Calculated properties

compound, symmetry, functional, bulk modulus [GPa], experiment
HfTiGe2Si2, "F222, orthorhombic", MACE-MPA-0 (machine-learned potential), 145, -
InGaSe2, "Pmn21, orthorhombic", PET-OMAD-S (machine-learned potential), 30, -
SnGeSi2O8, "P-1, triclinic", rigid-ion Morse (force field), 274, -
Zn2Ni2TiSiO8, "Imm2, orthorhombic", CHGNet 0.3.0 (machine-learned potential), 146, -
Fe2Pt3Ni3, P4mm, MACE-MPA-0 (machine-learned potential), 224, -
In4N3Cl3, "Cm, monoclinic", DFT-PBEsol, 40, -
Co, Fm-3m, optB88-vdW, 210, bulk modulus 182 GPa (300 K)
Pt2Ni2Pd, "Cm, monoclinic", PET-OMat-S (machine-learned potential), 203, -
Ti2HfCN2, "Imm2, orthorhombic", SevenNet-0 (machine-learned potential), 264, -
CaPbHfTiO6, Pm, DFT-PBEsol, 122, -
Si4GeC3, "P-43m, cubic", DFT-PBE, 153, -
CuAgIn2S4, "Ama2, orthorhombic", SevenNet-0+D3(BJ) (machine-learned potential), 58, -
KNaNb2O6, R3, SevenNet-l3i5 (machine-learned potential), 109, "KNaNb2O6 (alloy, Amm2): bulk modulus 120.3 GPa (98% dense, resonant ultrasound spectroscopy)"
InGaSSe, "R3m, rhombohedral", DFT (LDA), 33, -
Al3InP4, "P-43m, cubic", DFT-PBE, 77, -
SnPtS4, "C2/m, monoclinic", DFT (LDA), 49, -
MnCoGe2, "P6/mmm, hexagonal", MACE-MPA-0 (machine-learned potential), 133, -
In3GaN4, "P-43m, cubic", GFN1-xTB (tight binding), 81, -
Sn3Ge3Se2STe3, "Cm, monoclinic", DFT-PBEsol, 43, -
HfZrAu4, "C2/m, monoclinic", PET-OMAD-S (machine-learned potential), 158, -
AlGa7As4Sb4, "P3m1, trigonal", PET-MAD-S 1.6 (machine-learned potential), 56, -
rock-salt CaTe, Fm-3m, PET-MAD-S 1.6 (machine-learned potential), 40, bulk modulus 41.8 GPa (high-pressure X-ray diffraction)
GaAlNP, Cm, DFT-PBEsol, 118, -
HgZn4Se3Te2, "R3m, rhombohedral", PET-OMAD-S (machine-learned potential), 53, -